Simulation summary

[hybrid DFT (HSE06)] wolframite-type TaScO4, point defect Li_{Sc}, 1 out of 4: calculated widest gap in the density of states around EF = 3.269 eV, calculated highest occupied to lowest unoccupied eigenvalue gap = 1.843 eV, max. atomic spin moment ms = 0.714 μ_B
[hybrid DFT (HSE06)] Cd5Mg3Se8 (Pm), neutral point defect V_{Se} (site 4 of 6), periodic cell with 32 atoms: calculated widest gap in the density of states around EF = 2.549 eV, calculated highest occupied to lowest unoccupied eigenvalue gap = 2.549 eV
[hybrid DFT (HSE06)] Zn3Be2S3Se2 (R3m), neutral point defect V_{S} (next to 3 Be and 1 Zn), periodic cell with 40 atoms: calculated widest gap in the density of states around EF = 2.074 eV, calculated highest occupied to lowest unoccupied eigenvalue gap = 2.074 eV
[hybrid DFT (HSE06)] Zn3MgS2Se2 (R3m), neutral point defect V_{S} (next to 1 Mg and 3 Zn), periodic cell with 32 atoms: calculated widest gap in the density of states around EF = 2.782 eV, calculated highest occupied to lowest unoccupied eigenvalue gap = 2.782 eV
[DFT (PBEsol)] B6N5P (Pmm2), neutral point defect V_{B} (site 2 of 4), periodic cell with 48 atoms: calculated widest gap in the density of states around EF = 0.368 eV, calculated highest occupied to lowest unoccupied eigenvalue gap = 0.000 eV
[M08-SO] Zn8S3Se4Te (Pm): calculated widest gap in the density of states around EF = 3.577 eV, calculated highest occupied to lowest unoccupied eigenvalue gap = 3.577 eV
[SCAN0] MgCa2Li4Si2N6 (C2/m), point defect In_{Si}, 1 out of 4: calculated widest gap in the density of states around EF = 3.247 eV, calculated highest occupied to lowest unoccupied eigenvalue gap = 1.054 eV, total spin moment per cell = 1 μ_B, max. atomic spin moment ms = 0.426 μ_B
[DD-PBE0] Rb2TeSe2 (Cc): calculated widest gap in the density of states around EF = 1.587 eV, calculated highest occupied to lowest unoccupied eigenvalue gap = 1.587 eV
[r2SCAN0] Cd2Hg2S3Te (Pm), neutral Cd-on-Hg antisite (next to 3 S and 1 Te), 32-atom cell: calculated widest gap in the density of states around EF = 1.474 eV, calculated highest occupied to lowest unoccupied eigenvalue gap = 1.474 eV
[hybrid DFT (HSE06)] wurtzite-stannite Cu2CdGeS4 (Pmn21), As substituting for S (site 2 of 3), 1 in 16: calculated widest gap in the density of states around EF = 1.277 eV, calculated highest occupied to lowest unoccupied eigenvalue gap = 0.000 eV [experimental value: undoped Cu2CdGeS4 (orthorhombic, Pmn21): band gap = 2.05 eV]
[mBEEF] ZnCd5S4Se2 (Pmm2), point defect Hg_{Cd} (next to 2 S and 2 Se), 1 out of 20: calculated widest gap in the density of states around EF = 1.523 eV, calculated highest occupied to lowest unoccupied eigenvalue gap = 1.523 eV
[r2SCAN+D3(BJ)] Hg3Zn2Te5 (F222), As substituting for Te (site 2 of 3), 1 in 15: calculated widest gap in the density of states around EF = 0.271 eV, calculated highest occupied to lowest unoccupied eigenvalue gap = 0.000 eV
[hybrid DFT (HSE06)] chalcopyrite GaCuSe2, point defect C_{Se}, 1 out of 20: calculated widest gap in the density of states around EF = 0.958 eV, calculated highest occupied to lowest unoccupied eigenvalue gap = 0.324 eV [experimental value: undoped GaCuSe2 (chalcopyrite, I-42d): band gap = 1.68 eV (300 K)]
[HISS] InBa3Se4Cl (I4/mcm), neutral point defect V_{In}, periodic cell with 36 atoms: calculated widest gap in the density of states around EF = 1.857 eV, calculated highest occupied to lowest unoccupied eigenvalue gap = 1.857 eV, total spin moment per cell = 1 μ_B, max. atomic spin moment ms = 0.412 μ_B
[DFT (r2SCAN)] rhombohedral BiBaO3, point defect Ag_{Bi} (site 1 of 2), x_Ag = 25% (remark: doubtful): calculated widest gap in the density of states around EF = 0.944 eV
[M06-SX] CsH2AsO4 (Fdd2), Cl substituting for O (site 1 of 2), 1 in 16 (remark: doubtful): calculated widest gap in the density of states around EF = 2.168 eV
[hybrid DFT (HSE06)] InGa3N4 (P-4m2), As substituting for N (next to 2 Ga and 2 In), 1 in 16: calculated widest gap in the density of states around EF = 0.755 eV, calculated highest occupied to lowest unoccupied eigenvalue gap = 0.755 eV [experimental value: InGa3N4 (alloy, P63mc): band gap = 2.55 eV (film, 105 nm, 295 K, optical transmission)]
[HSE06+D3(BJ)] orthorhombic CuGeO3 (Pmma) (remark: not the ground state): calculated widest gap in the density of states around EF = 3.393 eV, calculated highest occupied to lowest unoccupied eigenvalue gap = 3.393 eV, max. atomic spin moment ms = 0.751 μ_B [experimental value: band gap = 3.5 eV (orthorhombic chain germanate, optical absorption)]
[hybrid DFT (HSE06)] geikielite (TiMgO3), point defect Br_{O}, 1 out of 24: calculated widest gap in the density of states around EF = 2.864 eV, calculated highest occupied to lowest unoccupied eigenvalue gap = 1.999 eV, total spin moment per cell = 1 μ_B, max. atomic spin moment ms = 0.406 μ_B [experimental value: undoped TiMgO3 (R-3): band gap = 3.7 eV (298 K)]
[r2SCAN0] Sr2GeO4 (I4/mmm), neutral point defect Ge_{i}, periodic cell with 35 atoms: calculated widest gap in the density of states around EF = 3.462 eV, calculated highest occupied to lowest unoccupied eigenvalue gap = 3.462 eV
[hybrid DFT (HSE06)] Bi2O2Se (I4/mmm), point defect Nb_{Bi}, 1 out of 10 (remark: doubtful: the moment doesn't fit the electron count, so bands are partly filled on this k-mesh): calculated widest gap in the density of states around EF = 0.720 eV, calculated highest occupied to lowest unoccupied eigenvalue gap = 0.000 eV, total spin moment per cell = 1.75 μ_B, max. atomic spin moment ms = 1.267 μ_B
[hybrid DFT (HSE06)] Cd4SSe2Te (R3m), neutral point defect S_{Se} (site 1 of 2), periodic cell with 32 atoms: calculated widest gap in the density of states around EF = 0.806 eV, calculated highest occupied to lowest unoccupied eigenvalue gap = 0.806 eV
[TASK] Al5As4Sb (Cm): calculated widest gap in the density of states around EF = 1.950 eV, calculated highest occupied to lowest unoccupied eigenvalue gap = 1.950 eV
[hybrid DFT (HSE06)] AlInSc2N4 (P4/mmm): calculated widest gap in the density of states around EF = 2.010 eV, calculated highest occupied to lowest unoccupied eigenvalue gap = 2.010 eV